Simulation summary

Compound; Symmetry; Case; Functional; Remark; Result; experimental value
Y2AlGaO6; R3; -; GGA-PBEsol; -; static dielectric constant 25; -
rhombohedral GeSe; R3m; -; rev-vdW-DF2; -; "cell parameter a 3.961 Å; unit-cell parameter c 10.22 Å; ρ 5.436 g cm⁻³; average distance from each atom to its closest neighbor 2.674 Å; average bond length from Se to its 3 closest atoms 2.674 Å"; "c = 10.01 Å (powder XRD); GeSe (orthorhombic, Pnma): density 5.6 g/cm³ (298 K)"
β-GaS; P63/mmc; mercury incorporated on the gallium sublattice, Hg doping level: 25%; r2SCAN+D3(BJ); doubtful; "total spin moment per cell 0.203 Bohr magnetons; largest on-site spin moment 0.136 Bohr magnetons"; -
LaYTa2O8; P1; -; r²SCAN; doubtful: it includes the strain energy of another functional's geometry; ΔHf -3.5 eV atom⁻¹; -